Computed values

Task: estimate the r2SCAN meta-GGA result for rhombohedral Ba<sub>2</sub>NiTeO<sub>6</sub> (space group R-3m, no. 166).
Answer: largest local magnetic moment (spin contribution) 1.660 Bohr magnetons

Task: estimate the r2SCAN meta-GGA result for rhombohedral Li<sub>4</sub>CrNi<sub>3</sub>O<sub>8</sub> (space group R-3m, no. 166).
Answer: largest local magnetic moment (spin contribution) 2.280 Bohr magnetons

Task: estimate the r²SCAN0 result for tetragonal Na<sub>2</sub>NiO<sub>2</sub> (space group I4/mmm, no. 139).
Answer: largest local magnetic moment (spin contribution) 1.549 Bohr magnetons

Q: What does vdW-DF-cx give for cubic perovskite KNiF3 (space group Pm-3m) (+3% biaxial strain in the (001) plane)?
A: The largest local magnetic moment (spin contribution) is 1.559 Bohr magnetons.
When unstrained KNiF3 (cubic, Pm-3m) is measured, the ordered moment is 2.2 μB (for Ni, 4.2 K).

Q: What does optB86b-vdW+U give for hexagonal gadolinium oxide (space group P-3m1, no. 164) (-4.5% uniaxial strain along [1-100], other dimensions held)?
A: The largest local magnetic moment (spin contribution) is 6.839 Bohr magnetons.

Q: What does DFT (PBE) give for BaSrCr2O6 (space group Fm-3m) (+2% biaxial strain in the (001) plane) (remark: doubtful: differences from other cells or methods may come from unequal k-meshes, smearings or other settings)?
A: The largest local magnetic moment (spin contribution) is 1.415 Bohr magnetons.

Q: What does DFT-LDA give for a sheet of nickel chloride (NiCl<sub>2</sub>)?
A: The largest local magnetic moment (spin contribution) is 1.355 Bohr magnetons.

Task: estimate the r2SCAN meta-GGA result for orthorhombic Ba<sub>3</sub>CoVO<sub>7</sub> (space group Aea2, no. 41).
Answer: largest local magnetic moment (spin contribution) 2.790 Bohr magnetons

Task: estimate the DFT (PBE) result for Ba2CoPd4Al4 (space group Cmce).
Answer: largest local magnetic moment (spin contribution) 0.000 Bohr magnetons

Q: What does PBE+U give for rhombohedral GdNi<sub>7</sub>Au<sub>2</sub>Ag<sub>2</sub> (space group R-3m, no. 166)?
A: The largest local magnetic moment (spin contribution) is 6.910 Bohr magnetons.

Task: estimate the HSE06 hybrid DFT result for VCuCl2F (space group C2/m) (at 4.5 GPa).
Answer: largest local magnetic moment (spin contribution) 2.621 Bohr magnetons

Q: What does DFT (PBEsol) give for a sheet of CdNi<sub>2</sub>Br<sub>6</sub>?
A: The largest local magnetic moment (spin contribution) is 1.340 Bohr magnetons.

Q: What does DFT (PBEsol) give for rhombohedral Fe<sub>2</sub>Co<sub>4</sub>InAl (space group R-3m, no. 166)?
A: The largest local magnetic moment (spin contribution) is 2.737 Bohr magnetons.

Task: estimate the DFT (PBE) result for triclinic Li<sub>2</sub>CuW<sub>2</sub>O<sub>8</sub> (space group P-1, no. 2) (+3% uniaxial strain along [100]).
Answer: largest local magnetic moment (spin contribution) 0.594 Bohr magnetons, strain energy 3.121 meV per atom and applied uniaxial stress (σ > 0 for tension) 3.232 GPa
Experimentally, unstrained Li2CuW2O8 (P-1) has an ordered moment of 0.65 μB (for Cu, 1.5 K, neutron powder diffraction).

Task: estimate the DFT (PBE) result for monoclinic Li<sub>4</sub>CuCoO<sub>4</sub> (space group P2/m, no. 10).
Answer: largest local magnetic moment (spin contribution) 0.978 Bohr magnetons

Task: estimate the DFT-LDA result for a sheet of VPBr (+2% biaxial strain in its plane) (remark: doubtful: the smearing may have much effect on the result).
Answer: largest local magnetic moment (spin contribution) 0.000 Bohr magnetons